DFT results

crystal	symmetry	system	measured	method	remark	result
rhombohedral chromium diboride	No. 166	-	-	DFT-LDA	-	density of states within about 0.2 eV of the Fermi level 0.418 states/eV per atom
Li2ThPbSe4	P2/m	-	-	PET-MAD-S 1.6 (machine-learned potential)	-	bulk modulus 39 GPa
trigonal GeSi10C	No. 156	+1.5% biaxial strain in the (11-20) plane, other dimensions held	-	optB86b-vdW	-	calculated band gap 0.0 eV
rhombohedral KAg2RhF6	No. 148	on the lattice of RbAg2RhF6	-	TASK	-	calculated band gap 2.6 eV
cubic boron phosphide	-	-1% uniaxial strain along [110]	unstrained BP (F-43m): volume = 11.68 Å³/atom (diffraction)	optPBE-vdW	-	volume 12 Å³/atom
triclinic BaCu2TiS3Se	No. 1	-	-	r2SCAN+D3(BJ)-ATM	doubtful	static dielectric constant 12
rhombohedral Ge3Sb2S6	No. 160	-	-	r2SCAN+rVV10	-	density of states within about 0.4 eV of the Fermi level 0.156 states/eV per atom
rhombohedral ordered Ga0.75Al0.25N	No. 160	-	Ga0.75Al0.25N (alloy): optical gap = 4.2 eV (film, nanostructure, 10 K, approximate absorption edge, waveguide layer in GaN quantum dot heterostructure, photoluminescence excitation)	HSE	-	calculated band gap 3.4 eV
tetragonal lithium peroxide	No. 136	-3% biaxial strain in the (001) plane	unstrained LiO (P63/mmc): volume = 8.37 Å³/atom (diffraction)	PET-MAD-S 1.6 (machine-learned potential)	-	volume 9 Å³/atom
ZnHfN2	P3m1	+1.5% uniaxial strain along [0001]	-	rMS-RPBEl	-	volume 12 Å³/atom
MnFeNiGa	F-43m	-	-	BLYP	-	volume 12 Å³/atom
LN-type zinc metastannate	-	+4.5% uniaxial strain along [1-100], other dimensions held	-	GGA-PBEsol	-	lowest optical phonon at the zone centre (negative if imaginary) 94.55 cm⁻¹